Within MGGAC, HoCo3B2 in P6/mmm is found to have a maximum atom-resolved spin moment of 3.674 μB. Measurements on HoCo3B2 (phase not stated) find an ordered moment of 5.08 μB (for Ho, 4.5 K, neutron diffraction).
FeTaNbO6 in Cm (spins 120° spiral) was studied in PBEsol+U, where its maximum atom-resolved spin moment equals 3.339 μB and its total energy with respect to the ferromagnetically initialised state equals 2.766 meV per Fe atom.
Within vdW-DF-cx, α-oxygen (at 3 GPa) is found to have a maximum atom-resolved spin moment of 0.808 μB.
Within M06-2X, RbCrTeO6 in P312 (at 5 GPa) is found to have a maximum atom-resolved spin moment of 1.403 μB.
SrMnSb2 in P4/nmm (-0.75% biaxial strain in the (001) plane) was studied in SCAN+rVV10, where its maximum atom-resolved spin moment equals 4.070 μB, its energy relative to the unstrained structure equals 1.182 meV atom⁻¹ and its average in-plane normal stress (+ tensile, − compressive) equals -0.956 GPa. Experiment gives unstrained SrMnSb2 (orthorhombic Pnma) an ordered moment of 4 μB (single crystal, for Mn, 80 K, single-crystal neutron diffraction).
Within DFT-HSE06, Cs2CuMnI5Cl in Fmm2 (spins 120° spiral) is found to have a maximum atom-resolved spin moment of 4.202 μB and a relative total energy (ferromagnetic start = 0) of 4.570 meV per Mn atom.
MnTi2Se4 in C2/m (spins up-up-down) was studied in rMS-RPBEl, where its maximum atom-resolved spin moment equals 3.909 μB and its relative total energy (ferromagnetic start = 0) equals 53.15 meV per Mn atom.
MnSe in Cmcm was studied in DFT-r2SCAN (remark: not the ground state), where its maximum atom-resolved spin moment equals 4.498 μB.
Within PBE0-1/3, BaMnSb2O8 in C2/m (spins up-up-down) is found to have a maximum atom-resolved spin moment of 2.990 μB and a relative total energy (ferromagnetic start = 0) of -1.509 meV per Mn atom.
Within r²SCAN+rVV10, C6H16CoN10O8 in P-1 (+3.6% biaxial strain in the (001) plane, other dimensions held) is found to have a maximum atom-resolved spin moment of 2.688 μB.
Within DFT-HSE06, PbCa2CuSi2O8 in P-3m1 is found to have a maximum atom-resolved spin moment of 0.822 μB.
Within DFT-r2SCAN, terbium gallium garnet (Tb3Ga5O12) is found to have a maximum atom-resolved spin moment of 5.913 μB.
Within DFT-HSE06, Sn3VS2Se6 in P3m1 is found to have a maximum atom-resolved spin moment of 1.441 μB.
CrI2 in Cmc21 was studied in B1WC, where its maximum atom-resolved spin moment equals 3.761 μB. Measurements on it find an ordered moment of 2.95 μB (for Cr, 8 K, time-of-flight neutron powder diffraction).
MnBAsO in Pmc21 (at 3 GPa) was studied in DFT-r2SCAN, where its maximum atom-resolved spin moment equals 3.738 μB.
MgVI4 in C2/m (spins 120° spiral) was studied in LDA+U, where its maximum atom-resolved spin moment equals 2.721 μB and its relative energy (FM start = 0) equals 19.51 meV per V atom.